revTPSS gives ramsdellite-type titanium dioxide a hole effective mass mh* harmonically averaged over directions of 1.875 m₀. When TiO2 (anatase, I41/amd) is measured, the hole mass is 0.8 m_e (298 K). DFT-PBEsol gives La2O6ScY (space group P2_1/c, no. 14) an average electron effective mass of 1.52 m₀. PBE+D3(BJ) predicts that antimony selenide (Sb2Se3) (space group Pnma, no. 62) (under uniaxial strain of +1.5% in the [010] direction) has a longest Sb–X distance (X = first-shell neighbor) of 3.115 Å and a strain averaged over the two transverse directions of -0.504 %. DFT-PBEsol predicts that cubic lithium antimonide has a cell volume per atom of 17.1 Å³/atom. As measured, it has a volume of 17.64 Å³/atom (diffraction).